Compound, Symmetry, System, Functional, Remark, Result, observed
W4Mo, C2/m, -, EAM (force field), -, mean atomic volume 15.9 Å³ per atom, -
orthorhombic PbGaCu₆, Pmm2, uniaxially strained by -3% along [100], PW91, -, electronic density of states near the Fermi level (within about 0.2 eV) 0.286 states/eV per atom, -
TiVCN, P3m1, -, PET-OMat-S (machine-learned potential), without LO-TO splitting, highest phonon wavenumber at q = 0 (without LO–TO splitting) 727 1/cm, -
PdSe, P63/mmc, -, PBE, -, ρ 8.213 g/cm3; mean distance to the closest neighbouring atom 2.661 Å; a 3.873 Å; length of lattice vector c 5.770 Å; minimum distance from Pd to any other atom 2.661 Å, PdSe (P42/m): density = 7.8 g/cm³
trigonal MoTiS₂Se₂, P3m1, uniaxially strained by -1.5% along [11̄00], PBE+D3(BJ), -, elastic strain energy 2.042 meV/atom; σ_uniaxial (tensile > 0) -2.209 GPa, -
GaB5N4Sb2, Amm2, -, r2SCAN+D3(BJ), -, electronic density of states near the Fermi level (within about 0.4 eV) 0.285 states/eV per atom, -
InGa3Se4, P3m1, -, PET-OMat-S+D3(BJ) (machine-learned potential), -, mean atomic volume 25.7 Å³ per atom, -
rhombohedral Al₂BiLaO₆, R32, +1% biaxial strain parallel to (0001), PBEsol, -, "elastic strain energy 2.847 meV/atom; average in-plane normal stress (+ tensile, − compressive) 4.205 GPa", -
orthorhombic In₄B₄As₃P₅, Pmm2, -, PET-MAD-S 1.6 (machine-learned potential), without LO-TO splitting, highest phonon wavenumber at q = 0 (without LO–TO splitting) 648 1/cm, -
trigonal Mg₂HgSeTe₂, P3m1, +2.4% biaxial strain parallel to (0001), PET-OMAD-S+D3(BJ) (machine-learned potential), without LO-TO splitting, highest phonon wavenumber at q = 0 (without LO–TO splitting) 287 1/cm, -
trigonal Zn₅CdS₄Se₂, P3m1, "+1.6% [11̄00] uniaxial strain, lateral dimensions fixed", HSE06@PBE, -, calculated smallest direct gap 2.194 eV, -
orthorhombic ReMo₃S₈, Imm2, uniaxially strained by +2.4% along [100], PBE+D3(BJ), -, a 3.209 Å; b-axis length 23.96 Å; length of lattice vector c 5.424 Å; ρ 5.818 g/cm3; mean distance to the closest neighbouring atom 2.390 Å; shortest Mo–neighbor distance in the first coordination shell 2.393 Å, -
monoclinic InYSc₂O₆, Cm, -, SevenNet-0 (machine-learned potential), without LO-TO splitting, highest phonon wavenumber at q = 0 (without LO–TO splitting) 645 1/cm, -
hexagonal AlSrGe, P6̄m2, same cell size and shape as BaAlGe, PBEsol, -, calculated band-gap energy 0.00 eV, "unstrained AlSrGe (P-6m2): band gap = 0 eV (a metal, no gap)"
hexagonal SnTa₃S₆, P6₃/mcm, -1% biaxial strain parallel to (0001), PBE, -, "electronic density of states near the Fermi level (within about 0.4 eV) 0.271 states/eV per atom; elastic strain energy 2.872 meV/atom; average in-plane normal stress (+ tensile, − compressive) -2.046 GPa", -
trigonal NbTi₂CN₂, P3̄m1, -, r²SCAN, "doubtful: the k-mesh, or the interpolation on it, may be too coarse", electronic density of states near the Fermi level (within about 0.2 eV) 0.345 states/eV per atom, -
tetragonal Cr₂ScSi₃, I4/mmm, -, PBE, -, formation energy per atom -0.20 eV/atom, -
hexagonal Mo₂TaCN₂, P6̄m2, -, PBEsol, -, formation energy per atom -0.75 eV/atom, -
orthorhombic SnMoS₄, Cmmm, -, r²SCAN, -, a 8.047 Å; b-axis length 8.129 Å; length of lattice vector c 3.881 Å; ρ 4.486 g/cm3; mean distance to the closest neighbouring atom 2.425 Å; shortest S–neighbor distance in the first coordination shell 2.378 Å, -
orthorhombic Ti₃Sr₂BaO₉, Cmmm, -, r²SCAN, -, calculated smallest direct gap 2.453 eV, -
tetragonal Al₆NbW, P4/mmm, -, PET-OMat-S (machine-learned potential), -, frequency of the lowest Γ-point optical mode (negative values denote imaginary frequencies) 114.4 1/cm, -
tetragonal WO₃, P4/nmm, -, PBE, -, total-energy difference E − E_P1 -37.22 meV/atom, -
orthorhombic ordered Cd₀.₈Zn₀.₂Te, Imm2, "-4.5% biaxial strain parallel to (001), zero out-of-plane strain", PBE, -, calculated band-gap energy 0.85 eV, "Cd0.8Zn0.2Te (alloy, F-43m): optical gap = 1.57 eV (300 K, transmission cut-on energy, optical transmission)"
InBiSnTe₄, -, 2D sheet, HSE06@PBE, -, calculated band-gap energy 0.60 eV, -
InSb-I, -, -, PW91, -, Voigt–Reuss–Hill shear modulus 19.95 GPa; E_VRH 51.00 GPa; second-order elastic constant C11 56.00 GPa; second-order elastic constant C12 29.38 GPa; second-order elastic constant C44 26.17 GPa; Hill-averaged Poisson ratio 0.278, "shear modulus = 23 GPa (isotropic average), Young's modulus = 61.9 GPa (zincblende, isotropic polycrystal average), C11 = 67.2 GPa (single crystal, 298 K, adiabatic), C12 = 36.5 GPa (cubic), C44 = 30.2 GPa (cubic ZnS structure), Poisson's ratio = 0.27 (sphalerite)"
triclinic KIO₃, P1, -, PBE, -, mean atomic volume 18.7 Å³ per atom, volume = 17.78 Å³/atom (diffraction)
paraelectric NbLiO₃, -, -, AM05, -, mean atomic volume 10.9 Å³ per atom, volume = 10.29 Å³/atom (diffraction)
rhombohedral CuHFCl, R3m, +2% biaxial strain parallel to (0001), r2SCAN+D4, -, effective mass of electrons 0.39 m0, -
β-Ge3N4, P63/m, -, PW91, doubtful: it includes the strain energy of another functional's geometry, formation energy per atom 0.00 eV/atom, Ge3N4 (phase not stated): formation enthalpy = -61.9 kJ/mol (298 K)
CrMnSb2, P-3m1, -, PBE, -, ρ 7.267 g/cm3; mean distance to the closest neighbouring atom 2.728 Å; a 4.042 Å; length of lattice vector c 5.659 Å; average distance from the Sb site to its 6 nearest neighbors 2.729 Å, -
CoNiZnSn, P4mm, +2.4% biaxial strain in the (001) plane, LDA, -, magnetic moment 0.10 μB/atom, -
tetragonal PdPt₂Ti, P4mm, same cell size and shape as TiCo₂Pd, PBE, doubtful, magnetic moment 0.07 μB/atom, -